When LiCu4Mg5(SO4)5F5 (space group P-1) is calculated with r2SCAN, the depth of the self-trapped hole's level is 2.92 eV and the hole self-trapping energy is 1.69 eV.

When CsZr8Si8Sb4Te4 (space group Cmmm, No. 65) is calculated with r2SCAN+rVV10, the volume is 23.7 Å³ per atom.

We ran r2SCAN on Mo2Pd (space group C2/m, No. 12) and found that its formation energy is 0.03 eV per atom.

We ran r2SCAN on V5PtZn2 (space group P-4m2, No. 115) and found that its shear modulus is 85 GPa and its Young's modulus is 220 GPa.

When MgAl2SnP4 (space group Pc, No. 7) is calculated with the study of doping limits (r2SCAN, against HSE06's band edges), the p-type doping limit above the valence-band top is 0.96 eV, the n-type doping limit below the conduction-band bottom is 0.37 eV and the lower doping limit is 0.37 eV.

When LiAg3Se2 (space group Pn-3m, No. 224) is calculated with r2SCAN+rVV10, the volume is 20.7 Å³ per atom.

When VO2 (space group P4/nmm, No. 129) is calculated with r2SCAN, the formation energy is -2.50 eV per atom. Experimentally, VO2 (P21/c) has a formation enthalpy of -176 kcal/mol (298 K).

When ordered Sr0.5Ca0.5Te0.5Se0.5 (space group Pmmn, No. 59) is calculated with r2SCAN+rVV10, the density is 4.46 g/cm³, the energy above competing phases is 41 meV/atom and the cohesive energy is 4.49 eV/atom.

We ran r2SCAN+rVV10 on Na2TeO3 (space group P2_1/c, No. 14) and found that its volume is 13.9 Å³ per atom. Experiment gives it a volume of 14.67 Å³/atom (diffraction).

When the (1 0 0) face of AgBi2O6 (space group P4_2/mnm, No. 136) is calculated with PBEsol, the surface energy is 0.80 J/m².

We ran r2SCAN+rVV10 on MgIn2SeS3 (space group C2/m, No. 12) and found that its bulk modulus is 72 GPa.

When CaSiF6 (space group P63/m) is calculated with r2SCAN, the energy above competing phases is 14 meV/atom.

When the (1 0 0) face of SrNd2Ga2O7 (space group P1, No. 1) is calculated with r2SCAN (remark: may be polar), the surface energy is 1.24 J/m².

When Zn2AuScO4 (space group P-3m1, No. 164) is calculated with HSE06, the calculated least direct gap is 3.37 eV and the calculated band gap with spin-orbit coupling is 2.07 eV.

When the (1 1 1) face of Ac3TlO (space group Pm-3m, No. 221) is calculated with r2SCAN+rVV10, the surface energy is 0.92 J/m².

We ran r2SCAN on YHf2N2 (space group R-3m, No. 166) and found that its resistivity at 300 K of a square wire 8 nm wide in r2SCAN is 59.6 μΩ cm.

We ran r2SCAN on CuTcO4 (space group P-1, No. 2) and found that its bulk modulus is 116 GPa.

We ran r2SCAN on Sr4O3(O2) (space group P4/mmm) and found that its net magnetic moment is 0.00 μB per atom.

When the (0 0 1) face of K2Ag2PdTe3 (space group P4/nmm, No. 129) is calculated with RPBE (remark: relaxed again to a volume 12% larger than its try's), the adsorption energy of O by RPBE is 1.57 eV.

When the (001) surface of GeSBrCl (space group Pna21) is calculated with r2SCAN, the surface energy is 0.03 J/m².

When a dilute Cu solute in Ti4WC5 (space group P63/mmc) is calculated with r2SCAN, the heat of solution of Cu is 3.33 eV, the heat of solution of Cu at saturation is 3.33 eV, the change of volume by one atom of Cu is 9.1 Å³ and the excess of the heat at saturation over that from the element is 0.00 eV.

We ran r2SCAN on BiHf4Zr3O16 (space group P1) and found that its density is 8.71 g/cm³, its energy above competing phases is 46 meV/atom and its cohesive energy is 7.16 eV/atom.

We ran r2SCAN on WSb2O6 (space group P21/c) (remark: without LO-TO splitting) and found that its highest zone-center phonon frequency is 984 cm⁻¹. Experiment gives WSb2O6 (P-1) a highest zone-centre phonon of 884 cm⁻¹ (nanostructure, 295 K, Raman).

We ran r2SCAN on the (3 3 1) face of pyrochlore Gd2Mn2O7 (remark: may be polar) and found that its surface energy is 1.39 J/m².

We ran the Bethe-Salpeter equation (on r2SCAN's bands) on LiBa2AgTe2F2 (space group P-4m2, No. 115) and found that its binding energy of the lowest singlet exciton by the Bethe-Salpeter equation is 0.187 eV, its height of the first bright exciton above the lowest singlet is 0.000 meV, its separation of the lowest singlet from the first that isn't dark is 0.000 meV, its total oscillator strength of the first bright exciton is 0.85 per nm³, its best-polarised oscillator strength of the first bright exciton is 1.3 per nm³ and its height of the lowest singlet exciton above the lowest triplet is 31.8 meV.

When the (001) surface of GaGe2Sb (space group I-42d) is calculated with r2SCAN+rVV10, the surface energy is 0.85 J/m².

When the (0001) face of Li9Ir8Al19 (space group P-31m, No. 162) is calculated with r2SCAN, the surface energy is 1.34 J/m².

When V3Pt4 (space group I4/mmm, No. 139) is calculated with r2SCAN, the net magnetic moment is 0.00 μB per atom.

When the (0001) face of Li2Mg3Mo5N10 (space group R3m, No. 160) is calculated with the study of adsorption in HSE06+D4 (starting from r2SCAN's structures) (remark: on one of two sides that nearly tie), the adsorption energy of H by HSE06+D4 is -1.79 eV, the adsorption energy of Cl by HSE06+D4 is -0.14 eV and the adsorption energy of H less that of Cl by HSE06+D4 is -1.65 eV.

We ran r2SCAN+rVV10 on La6Co11Ga3 (space group I-42m) and found that its net magnetic moment is 0.81 μB per atom.

When ordered BaHf0.5Ti0.5O3 (space group Fm-3m, No. 225) is calculated with HSE06, the net magnetic moment is 0.00 μB per atom.

We ran r2SCAN+rVV10 on Al2BiSb (space group R3m) and found that its density is 5.24 g/cm³, its energy above competing phases is 17 meV/atom and its cohesive energy is 3.31 eV/atom.